Computed values

With revTPSS, we obtain for rutile TaO2 (space group P42/mnm) a theoretical band gap of 0.00 eV. In experiments on TaO2 (P42/mnm), the band gap is 0.3 eV (film, spectroscopic ellipsometry).

With HSE, we obtain for Ba₂ZrTiO₆ (space group P4/mmm, tetragonal) a theoretical band gap of 3.73 eV. Experimentally, Ba2ZrTiO6 (alloy, Pm-3m) has a band gap of 3.3 eV (diffuse reflectance).